First-principles data

PBE+U run on Li2Cr3NbO8 (Cc) finished: unit cell dimension a = 5.951 Å, b-axis lattice constant = 10.34 Å, lattice parameter c = 9.646 Å, lattice angle β of the conventional cell = 90.00 °
AM05 run on Sc3Zn2CdGa3O12 (Cm), -3% strain along the [010] axis, no transverse cell relaxation finished: calculated band gap = 2.34 eV
MACE-MPA-0 (machine-learned potential) run on LiNiAl2 (Fm-3m), at 8 gigapascals finished: volume = 11.8 A^3/atom
PET-OMat-S (machine-learned potential) run on ordered Sc0.5In0.5N (P-3m1) finished: formation energy = -0.84 eV per atom
PBE+D3(BJ) run on CuAsPCl (P3m1) (remark: doubtful: the gap is so narrow that the bands may be inverted) finished: directionally averaged hole effective mass (harmonic mean) = 0.605 m0
GGA-PBEsol run on HfCrN2 (P-6m2), on the lattice of HfTiN2 finished: lowest Γ-point phonon frequency excluding acoustic modes (imaginary reported as negative) = -179.8 cm^-1
GGA-PBE run on ordered Hg0.5Zn0.5S (R3m), biaxial ε∥ = +3%, (0001) plane finished: energy relative to the unstrained structure = 12.05 meV atom⁻¹, ⟨σ∥⟩ (tension positive) = 2.770 GPa
PW91 run on LiNiO6Br (P312) (remark: doubtful) finished: directionally averaged hole effective mass (harmonic mean) = 5.918 m0
DFT-LDA run on ordered WSe0.5Te1.5 (P-6m2) finished: volume = 22.9 A^3/atom
PBE+SOC run on cubic perovskite CsPbF3 finished: calculated min. direct gap = 1.822 eV
PBE+D3(BJ) run on WCrS2Se2 (P3m1) finished: volume = 17.7 A^3/atom
r²SCAN run on CsTaSe3 (P6_3mc) finished: calculated min. direct gap = 0.291 eV
GGA-PBEsol run on natrite (Na2CO3), biaxially strained by +3% in the (001) plane, cell otherwise fixed (remark: doubtful) finished: directionally averaged hole effective mass (harmonic mean) = 3.267 m0
vdW-DF-C09 run on LiSiNO (Pca21), -2.4% uniaxial strain along [010] finished: volume = 9.8 A^3/atom
GGA-PBEsol run on Pb3S2Se (P-3m1) finished: unit cell dimension a = 4.220 Å, lattice parameter c = 10.33 Å, theoretical density = 7.969 g/cm3, avg. NN distance rNN = 2.970 Å
WC run on Na4HgP2 (R-3m) finished: volume = 25.9 A^3/atom [experiment: volume = 26.32 Å³/atom (diffraction)]
DFT-LDA run on wurtzite AlAs (P63mc) (remark: doubtful: it includes the strain energy of another functional's geometry) finished: total energy with respect to the Pa-3 structure = -120.3 meV atom⁻¹
r²SCAN+rVV10 run on PbSn4Se5 (I4/mmm) (remark: doubtful: it includes the strain energy of another functional's geometry) finished: formation energy = -0.48 eV per atom
rSCAN run on Ca2TiMoO6 (I4/m) (remark: doubtful) finished: largest atomic spin magnetic moment = 1.409 μ_B
GGA-PBEsol run on Li2SnBr4Cl2 (I4/mmm) finished: lowest Γ-point phonon frequency excluding acoustic modes (imaginary reported as negative) = -180.1 cm^-1, average ε∞ = 3.661, polarization-averaged long-wavelength refractive index = 1.913
WC run on Pd2HgCoO4 (C2/m) (remark: doubtful: it includes the strain energy of another functional's geometry) finished: formation energy = -0.47 eV per atom
DFT-LDA run on Na2Cd2CTe (Pmm2) finished: volume = 23.3 A^3/atom
GGA-PBE run on AgCu2AuSn2 (I4mm), biaxially strained by +2% in the (100) plane, cell otherwise fixed finished: avg. NN distance rNN = 2.763 Å, min. Cu–1NN distance = 2.701 Å, longest Cu bond length in the first coordination shell = 3.004 Å
r²SCAN run on NaSb (P2_1/c) finished: shortest interatomic distance involving Na = 3.236 Å
GFN1-xTB (tight binding) run on MoSSe, sheet, uniaxial strain of +2% in the sheet plane, transverse to the shortest primitive vector, no Poisson relaxation finished: energy relative to the unstrained structure = 3.083 meV atom⁻¹, in-plane uniaxial stress (+ tensile, − compressive) = 1.512 N/m
PBE+D3(BJ) run on Ga4TeSe2S (R3m) finished: volume = 24.9 A^3/atom
optB88-vdW run on chalcopyrite CdSnSb2, biaxial ε∥ = +0.75%, (001) plane finished: calculated band gap = 0.00 eV
GGA-PBE run on AgCrSe2 (R3m), biaxial ε∥ = +3%, (11-20) plane finished: magnetization M = 0.75 μ_B/atom [experiment: unstrained AgCrSe2 (hexagonal delafossite-type, polar R3m): saturation moment per atom = 0.7 μB (single crystal, in a saturating field, pulsed-field magnetization)]
GGA-PBEsol run on Ge2Zr3O10 (R-3m), at 2 gigapascals finished: volume = 10.1 A^3/atom
MACE-MPA-0 (machine-learned potential) run on ordered SnS0.5Te0.5 (P4/mmm) finished: formation energy = -0.29 eV per atom
DFT-LDA run on K2SeBr6 (Fm-3m), +2% strain along the [110] axis, no transverse cell relaxation (remark: doubtful) finished: conduction-band effective mass = 0.27 m0
PET-MAD-S 1.6+D3(BJ) (machine-learned potential) run on CuPt-ordered InP0.5As0.5, +1% [0001] uniaxial strain (remark: without LO-TO splitting) finished: maximum zone-center phonon frequency (no LO-TO splitting) = 301 cm^-1